Calculated properties

Zr<sub>3</sub>O [R32, #155] | r2SCAN, Reuss's bound at 300 K | r2SCAN Reuss-averaged bulk modulus at 300 K: 135.9 GPa
GdNiIn<sub>5</sub> [P4/mmm, #123] | r2SCAN, Reuss's bound at 300 K | r2SCAN Reuss-averaged bulk modulus at 300 K: 65.6 GPa
SnAs<sub>2</sub> [Pa-3, #205] | r2SCAN+rVV10, Reuss's bound at 300 K | r2SCAN Reuss-averaged bulk modulus at 300 K: 61.2 GPa
olivine-type NaHoGeO<sub>4</sub> | r2SCAN, Reuss's bound at 300 K | r2SCAN Reuss-averaged bulk modulus at 300 K: 95.6 GPa
Ti<sub>3</sub>GeN<sub>2</sub> [P6<sub>3</sub>/mmc, #194] | r2SCAN, Reuss's bound at 300 K | r2SCAN Reuss-averaged bulk modulus at 300 K: 197.2 GPa
HgGaSbTe [R3m, #160] | r2SCAN+rVV10, Reuss's bound at 300 K | r2SCAN Reuss-averaged bulk modulus at 300 K: 47.1 GPa
yttrium orthoaluminate (YAlO<sub>3</sub>) [Pnma, #62] | r2SCAN, Reuss's bound at 300 K | r2SCAN Reuss-averaged bulk modulus at 300 K: 201.0 GPa; vs lab value: bulk modulus 192 GPa (isothermal equation of state from diffraction to 8.8 GPa)
BiRuSe [P2<sub>1</sub>/c, #14] | r2SCAN+rVV10, Reuss's bound at 300 K | r2SCAN Reuss-averaged bulk modulus at 300 K: 118.8 GPa
gurimite (barium orthovanadate) | r2SCAN+rVV10, Reuss's bound at 300 K | r2SCAN Reuss-averaged bulk modulus at 300 K: 77.3 GPa
La3Se4 [I-43d] | r2SCAN+rVV10, Reuss's bound at 300 K | r2SCAN Reuss-averaged bulk modulus at 300 K: 66.4 GPa
Ir<sub>2</sub>ZrIn [I4/mmm, #139] | r2SCAN, Reuss's bound at 300 K | r2SCAN Reuss-averaged bulk modulus at 300 K: 203.8 GPa
In2TeO6 [P321] | r2SCAN, Reuss's bound at 300 K | r2SCAN Reuss-averaged bulk modulus at 300 K: 159.0 GPa
Ca<sub>2</sub>Rh<sub>3</sub>As<sub>3</sub> [Immm, #71] | r2SCAN, Reuss's bound at 300 K | r2SCAN Reuss-averaged bulk modulus at 300 K: 95.0 GPa
ScPtAl [Pnma, #62] | r2SCAN, Reuss's bound at 300 K | r2SCAN Reuss-averaged bulk modulus at 300 K: 128.8 GPa
Ti<sub>4</sub>CN<sub>3</sub> [R-3m, #166] | r2SCAN, Reuss's bound at 300 K | r2SCAN Reuss-averaged bulk modulus at 300 K: 275.6 GPa
HgBeS<sub>2</sub> [I-42d, #122] | r2SCAN, Reuss's bound at 300 K | r2SCAN Reuss-averaged bulk modulus at 300 K: 73.0 GPa